Calculated properties

| compound | space group | system | method | remark | result | experimental value |
|---|---|---|---|---|---|---|
| CoB | Pnma | - | DFT-LDA | doubtful | electronic density of states near the Fermi level (within about 0.2 eV) 0.193 states/eV per atom | - |
| Li2LuCl5 | I4/m, tetragonal | -1.5% strain applied along the [110] axis | MACE-MPA-0+D3(BJ) (machine-learned potential) | - | elastic strain energy 0.461 meV/atom; σ (uniaxial, tension positive) -0.416 GPa | - |
| HgInGaTe4 | I-4, tetragonal | +2.25% (001) biaxial strain | PET-OMAD-S (machine-learned potential) | - | elastic strain energy 2.637 meV/atom; mean in-plane stress (negative in compression) 0.539 GPa | - |
| AgAlSSe | R3m, rhombohedral | (0001) plane strained biaxially by +3%, remaining dimensions unchanged | r²SCAN+D3(BJ) | without LO-TO splitting | top zone-centre optical mode 522 cm⁻¹ | - |
| W2S3Se | P3m1, trigonal | at 3 GPa | DFT-LDA | - | computed minimum direct band gap 1.592 eV | - |
| L10 MnPd | P4/mmm, tetragonal | - | GGA-PBEsol | not the ground state | average volume per atom 14.5 Å^3/atom | volume 14.84 Å³/atom (diffraction) |
| LiCuBr2 | - | atomically thin sheet | GGA-PBE | - | EA 3.16 eV | - |
| Fe2HfSi2 | Pbcm | -3% biaxial strain in the (100) plane | GGA-PBE | - | magnetic moment 0.22 Bohr magnetons per atom | - |
| Sc2GaAlO6 | R3, rhombohedral | +1.5% shear, axes [0001] and [1-100] | GGA-PBE | - | computed minimum direct band gap 4.524 eV | - |
| Tl3ClBr2 | P-6m2, hexagonal | +2.25% shear, axes [0001] and [1-100] | GGA-PBEsol | - | computed energy gap 1.64 eV | - |
| HfTiS4 | P-3m1, trigonal | -2% (0001) biaxial strain | optB88-vdW | - | elastic strain energy 9.370 meV/atom; mean in-plane stress (negative in compression) -3.701 GPa | - |
| niobium iron antimonide | F-43m, cubic | - | GGA-PBE | without LO-TO splitting | top zone-centre optical mode 262 cm⁻¹ | - |
| SrAl2TiO6 | P4/mmm, tetragonal | lattice parameters set to SrAl2HfO6 values | GGA-PBEsol | doubtful | harmonic average of the effective mass of holes over crystal directions 0.635 mₑ | - |
| InNbC2 | P6_3mc, hexagonal | - | PET-OMat-S (machine-learned potential) | - | average volume per atom 15.7 Å^3/atom | - |
| BaCaPb2O6 | P4/mmm | - | MACE-MPA-0 (machine-learned potential) | - | average volume per atom 15.8 Å^3/atom | - |
| ZnAl6SnN8 | Pm, monoclinic | - | GGA-PBE | - | min. Al–1NN distance 1.868 Å; maximum distance from Al to its first-shell neighbors 1.971 Å | - |